When Mg<sub>3</sub>ZnO<sub>4</sub> in R-3m, #166 (-2% biaxial strain in the (0001) plane) is calculated with DFT-PBE, the volume is 9 A^3/atom.
We ran DFT-PBE on LaOs<sub>4</sub>Sb<sub>12</sub> in Im-3, #204 (at 2 GPa) and found that its volume is 24 A^3/atom.
We ran PBE+D3(BJ) on hexagonal lanthanum oxysulfide and found that its volume is 20 A^3/atom. When La2O2S (P-3m1) is measured, the volume is 19.70 Å³/atom (diffraction).
When B4N3As in P3m1 is calculated with DFT-PBEsol, the volume is 7 A^3/atom.
When Si<sub>2</sub>CO<sub>6</sub> in C2, #5 (+1.2% uniaxial strain along [010]) is calculated with DFT (LDA), the volume is 10 A^3/atom.
We ran DFT-r2SCAN on TaNbCN in Pmm2, #25 (+3% uniaxial strain along [010]) and found that its volume is 11 A^3/atom.
We ran PET-MAD-S 1.6 (machine-learned potential) on wurtzite magnesium sulphide and found that its volume is 23 A^3/atom. As measured, MgS (Fm-3m) has a volume of 17.61 Å³/atom (diffraction).
When Si<sub>5</sub>Ge<sub>3</sub>Sn<sub>2</sub> in R3m, #160 (-1.5% biaxial strain in the (0001) plane) is calculated with GFN1-xTB (tight binding), the volume is 24 A^3/atom.